{"formula": "CaBiAsO6", "sg": "P312, #149", "xc": "DFT-LDA", "formation energy from the elements [eV/atom]": -1.85}
{"formula": "ScCoH6", "sg": "R-3m", "xc": "GGA-PBEsol", "formation energy from the elements [eV/atom]": -0.30}
{"formula": "Mg2STe", "sg": "R3m", "xc": "r²SCAN", "formation energy from the elements [eV/atom]": -1.28}
{"formula": "Zr2Te", "sg": "P-3m1", "xc": "r²SCAN", "formation energy from the elements [eV/atom]": -0.56}
{"formula": "intermetallic CaYSn2", "sg": "Amm2, #38", "xc": "HSE", "remark": "doubtful: it includes the strain energy of another functional's geometry", "formation energy from the elements [eV/atom]": -0.73}
{"formula": "WMoCrC3 (tungsten molybdenum chromium carbide)", "sg": "P-6, #174", "xc": "r²SCAN", "formation energy from the elements [eV/atom]": -0.08}
{"formula": "intermetallic BaCa2Zn2", "sg": "Cmmm, #65", "xc": "HSE", "formation energy from the elements [eV/atom]": -0.16}
{"formula": "TiPdIn", "sg": "Cmcm", "xc": "r2SCAN+D3(BJ)-ATM", "formation energy from the elements [eV/atom]": -0.50}
{"formula": "In4Al3NP6", "sg": "R3m, #160", "xc": "r²SCAN", "formation energy from the elements [eV/atom]": -0.36}
{"formula": "Au2HgSiS3Se", "sg": "Cm", "xc": "MACE-MPA-0 (machine-learned potential)", "formation energy from the elements [eV/atom]": -0.22}
{"formula": "intermetallic Hf3Ti2In", "sg": "Cmmm, #65", "xc": "MACE-MPA-0 (machine-learned potential)", "formation energy from the elements [eV/atom]": -0.06}
{"formula": "TaNbV2C3 (tantalum niobium vanadium carbide)", "sg": "R3m, #160", "xc": "HSE", "formation energy from the elements [eV/atom]": -0.58}
{"formula": "IrPt3", "sg": "Pm-3m", "xc": "vdW-DF3-opt1", "formation energy from the elements [eV/atom]": 0.08}
{"formula": "HgHCl", "sg": "P1, #1", "xc": "HSE06+D3(BJ)", "formation energy from the elements [eV/atom]": -0.38}
{"formula": "Mg2CdZnTe4 (magnesium cadmium zinc telluride)", "sg": "Pmm2, #25", "xc": "PET-OMAD-S (machine-learned potential)", "formation energy from the elements [eV/atom]": -0.60}
{"formula": "Ta2Mo2CN3", "sg": "Pm, #6", "xc": "LAK", "remark": "doubtful: it includes the strain energy of another functional's geometry", "formation energy from the elements [eV/atom]": -0.74}
{"formula": "Ba3Mg3Sb2AsH3", "sg": "R3, #146", "xc": "r2SCAN+D3(BJ)", "remark": "doubtful: it includes the strain energy of another functional's geometry", "formation energy from the elements [eV/atom]": -0.95}
{"formula": "AuInS2 (gold indium sulfide)", "sg": "R-3m, #166", "xc": "PET-OMAD-S (machine-learned potential)", "formation energy from the elements [eV/atom]": -0.38}
{"formula": "In6PSb5", "sg": "P3m1, #156", "xc": "r2SCAN+SOC", "remark": "doubtful: it includes the strain energy of another functional's geometry", "formation energy from the elements [eV/atom]": -0.23}
{"formula": "intermetallic MoAu6Zn", "sg": "P4/mmm, #123", "xc": "MACE-MPA-0 (machine-learned potential)", "formation energy from the elements [eV/atom]": 0.16}
{"formula": "intermetallic CrMnAl", "sg": "I4mm, #107", "xc": "RPA@r2SCAN", "formation energy from the elements [eV/atom]": -0.20}
{"formula": "Na2CaSnCl6", "sg": "R3", "xc": "r2SCAN+rVV10", "formation energy from the elements [eV/atom]": -2.04}
{"formula": "intermetallic W2Ru6Al3Ga", "sg": "I4mm, #107", "xc": "r²SCAN", "formation energy from the elements [eV/atom]": -0.47}
{"formula": "Ti3MoGe2 (titanium molybdenum germanide)", "sg": "P4/mmm, #123", "xc": "r²SCAN", "formation energy from the elements [eV/atom]": -0.44}
{"formula": "strontium metaplumbate", "sg": "R-3, #148", "xc": "r2SCAN+rVV10", "formation energy from the elements [eV/atom]": -1.97, "expt.": "SrPbO3 (Pnma): formation enthalpy -949.4 kJ/mol (powder, 298.15 K, isoperibol solution calorimetry in 6M HCl)"}
{"formula": "intermetallic Sr2AgGa3", "sg": "P-6m2, #187", "xc": "GGA-PBEsol", "formation energy from the elements [eV/atom]": -0.42}
{"formula": "MgZnGeO4", "sg": "Imma, #74", "xc": "WC", "formation energy from the elements [eV/atom]": -2.04}
{"formula": "intermetallic Hf4PtPd", "sg": "P4/mmm, #123", "xc": "PET-MAD-S 1.6 (machine-learned potential)", "formation energy from the elements [eV/atom]": -0.64}
{"formula": "Rb2CP2", "sg": "C2/m", "xc": "GGA-PBEsol", "formation energy from the elements [eV/atom]": -0.10}
{"formula": "Mg4Mn4SiGe3", "sg": "I4mm, #107", "xc": "r²SCAN", "formation energy from the elements [eV/atom]": -0.25}
{"formula": "NaPCO", "sg": "R-3, #148", "xc": "GGA-PBEsol", "formation energy from the elements [eV/atom]": -0.80}
{"formula": "strontium dioxide", "sg": "Pa-3, #205", "xc": "HSE", "formation energy from the elements [eV/atom]": -1.85, "expt.": "SrO2 (I4/mmm): formation enthalpy -633.4 kJ/mol (298 K)"}